First-principles data

Crystal  Symmetry  Case  Method  Remark  Result  lab value
Ag2MgSiTe4  I-4, #82  -  DFT-PBEsol  -  volume 30 Å³ per atom  -
tetragonal VW$_8$  I4/mmm  -  BEEF-vdW  -  volume 16 Å³ per atom  -
trigonal GaSF  P3m1  -  GW (G0W0@r2SCAN)  -  calculated smallest direct gap 5.430 eV  -
tetragonal Fe$_4$MnPd$_3$  P4/mmm  -  PET-OMat-S (machine-learned potential)  -  energy of formation 0.0 eV per atom  -
monoclinic cobalt(III) selenide  P2$_1$/m  -  MACE-MPA-0 (machine-learned potential)  -  bulk modulus 68 GPa  -
triclinic C$_{10}$H$_6$N$_2$O$_4$  P-1  at 4.5 GPa  r2SCAN+D3(BJ)  -  lattice constant a 6.559 Å; lattice constant b 7.039 Å; lattice constant c 8.774 Å; density 1.993 g/cm³; mean distance to the nearest neighbour 1.173 Å; change in volume -16.95 %  -
Sr4N2HCl  R-3m  -  PET-OMAD-S (machine-learned potential)  -  bulk modulus 51 GPa  -
orthorhombic Sr$_2$Cu$_3$O$_5$  Immm  -  DFT (r2SCAN)  -  lattice constant a 3.428 Å; lattice constant b 3.917 Å; lattice constant c 18.51 Å; density 5.958 g/cm³; mean distance to the nearest neighbour 2.078 Å; shortest distance from O to its first shell of neighbours 1.921 Å  -
rhombohedral BiVCl$_6$  R-3  -  DFT (r2SCAN)  -  calculated band gap 0.7 eV  -
tetragonal Ca$_3$BiClBr$_2$  P4/mmm  -  DFT-PBEsol  -  volume 31 Å³ per atom  -
monoclinic CoPd$_3$In$_2$  Cm  -  HSEsol  -  calculated band gap 0.0 eV  -
Mn2N  P63/mmc  -  optB88-vdW  -  density of states within about 0.2 eV of the Fermi level 0.905 states/eV per atom  -
paramontroseite vanadium dioxide  Pnma  +1% uniaxial strain along [001]  hybrid DFT (HSE06)  -  net moment 0.3 μB per atom  -
tetragonal Sc$_5$Au$_3$  P4/mmm  -  MACE-MPA-0 (machine-learned potential)  -  volume 21 Å³ per atom  -
orthorhombic CuCo$_5$  Cmmm  -  DFT (r2SCAN)  -  bulk modulus 200 GPa  -
cubic Ga$_4$As$_3$Bi  P-43m  +4.5% shear strain between [001] and [110]  hybrid DFT (HSE06)  doubtful: the result may have an error that comes from the set-up or the analysis  energy relative to the unstrained cell 8.866 meV/atom; shear stress 2.357 GPa  -
rhombohedral Sc$_4$IrAg$_2$Zn  R-3m  at 12 GPa  AM05  -  density of states within about 0.2 eV of the Fermi level 0.719 states/eV per atom  -
cubic PuRh$_3$  Pm-3m  +1% biaxial strain in the (110) plane  PET-OMat-S (machine-learned potential)  -  volume 17 Å³ per atom  unstrained PuRh3 (Pm-3m): volume 16.11 Å³/atom (diffraction)
monoclinic ordered WTe$_{1.75}$S$_{0.25}$  Pm  +1.5% biaxial strain in the (001) plane  r2SCAN+D3(BJ)  -  density of states within about 0.4 eV of the Fermi level 0.255 states/eV per atom; energy relative to the unstrained cell 6.210 meV/atom; mean in-plane stress, positive in tension 2.530 GPa  -
triclinic C$_5$H$_5$BrNO$_4$Re  P-1  -  HSE06+D3(BJ)  -  calculated smallest direct gap 4.207 eV  -
tetragonal YCo$_2$B$_2$  I4/mmm  -  DFT (LDA)  -  energy of formation -0.7 eV per atom  -
orthorhombic Cu$_2$Ni$_2$Al$_5$Si$_3$  Fmm2  -  DFT (r2SCAN)  -  energy of formation -0.3 eV per atom  -
orthorhombic WMo$_3$TiC$_5$  Amm2  -  PET-OMat-S (machine-learned potential)  -  bulk modulus 316 GPa  -
monoclinic CoNi$_2$Se$_4$  C2/m  -  hybrid DFT (HSE06)  -  calculated band gap 0.0 eV  -